Calculations on FeCo$_2$Ga$_4$ (I4/mmm, No. 139) (+2.4% equibiaxial strain in (001), other strain components zero) with PBEsol yield a net magnetization of 0.00 μB/atom.

Calculations on V$_3$Fe$_4$ (I4/mmm, No. 139) (+2% equibiaxial strain in (001), other strain components zero) with r2SCAN (remark: doubtful) yield a net magnetization of 0.90 μB/atom.

With PBEsol+D3, we obtain for In$_2$Ga$_2$GeO$_8$ (C2/m, No. 12) (-2% (001) biaxial strain) an electron band mass of 0.24 m0.

With optPBE-vdW, we obtain for MoSn$_4$ (I-42m, No. 121) (remark: doubtful: it includes the strain energy of another functional's geometry) an E$_{form}$ of 0.18 eV per atom.

With HSE06, we obtain for TiSn3S7Se (R3m) (+1% uniaxial strain along [0001]) an average volume per atom of 23.3 Å3/atom.

With PBEsol, we obtain for Mg$_3$La$_3$Pt$_2$Pd (P-62m, No. 189) (+1% (0001) biaxial strain) an electronic DOS in a window of about ±0.2 eV centered on the Fermi energy of 0.720 states/eV per atom, a strain-induced change in total energy of 1.145 meV per atom and an average in-plane stress (tensile positive) of 0.759 GPa.

Calculations on CaCrF$_6$ (R-3, No. 148) with r2SCAN+rVV10 yield an average volume per atom of 13.3 Å3/atom. Measurements on CaCrF6 (R-3) find a volume of 14.54 Å³/atom (diffraction).

With HSEsol, we obtain for IrB (Cmcm, No. 63) (+3% (010) biaxial strain) a computed energy gap of 0.00 eV.

Calculations on Zn$_2$SSe (R3m, No. 160) (at a pressure of 4.5 GPa) with PBEsol yield an average volume per atom of 19.6 Å3/atom.

Calculations on TiMo5Ir2 (P-4m2) (+4.5% uniaxial strain along [100]) with r2SCAN yield an average volume per atom of 15.7 Å3/atom.

Calculations on BaPd$_2$S$_4$ (P2$_1$/m, No. 11) (+0.8% (001) biaxial strain) with HSE06 yield a computed minimum direct energy gap of 2.067 eV.

With LDA, we obtain for Ga2TiO5 (Cmcm) an electron band mass of 1.33 m0.